Compound & Space group & System & experiment & Functional & Remark & Result \\
\hline
Bi₂ClLaO₄ & P4/mmm, no. 123 & - & Bi2ClLaO4 (P21/c): band gap 2.79 eV (powder, optical absorption edge) & HISS & - & calculated bandgap energy 2.62 eV \\
BiK₂Se₆Ta & R3, no. 146 & - & - & PET-OMat-S (machine-learned potential) & without LO-TO splitting & highest Γ-point phonon frequency 243 cm^-1 \\
HfMnIr2 & Fm-3m & - & - & r²SCAN & - & bulk modulus B 217 GPa \\
CoInSc₃ & P6₃/mmc, no. 194 & under uniaxial strain of -2.4% in the [11̄00] direction, other dimensions fixed & - & r²SCAN & - & mean nearest-neighbour distance 2.587 angstrom; shortest bond length from Co to its first coordination sphere 2.431 angstrom; longest Co–neighbour distance in the first coordination sphere 2.547 angstrom \\